Simulation summary

Compound; Space group; Case; Functional; Computed lowest direct bandgap [eV]; expt.
Ga3B3N5P; P-6m2; -; rev-vdW-DF2; 0.252; -
SnWO5; I4mm; under 1.5 GPa pressure; B3LYP; 4.114; -
SrHfO3; R3m; -; SCAN; 4.631; SrHfO3 (Pnma): band gap 6.1 eV (film, spectroscopic ellipsometry)
MgSn2CdO4; Pm; -; LDA; 1.136; -
GeSiP2; P3m1; -; GW (G0W0 from PBE); 1.819; -
ordered CdS0.5Se0.5; P3m1; -; HSE06; 1.774; -
ordered GeS0.5Se0.5; Pmn2_1; -; rev-vdW-DF2; 1.074; GeS0.5Se0.5 (alloy, Pnma): smallest direct gap 1.38 eV (polarised absorption and photoreflectance)
ordered Cd0.5Hg0.5S; P3m1; uniaxially strained by -1% along [11-20]; HSE03; 0.903; -
sulvanite-type Cu3NbSe4; -; -; PBEsol; 1.789; smallest direct gap 2.45 eV (powder, optical absorption)
In2Al2P3As; Pm; -; HSE06; 1.796; -
Zr2HfO6; P-3m1; fixed Zr2TiO6 cell; PBEsol; 3.754; -
ordered Ga0.5Al0.5N; Cm; -2.4% equibiaxial strain in (100); HSE06@PBE; 4.284; -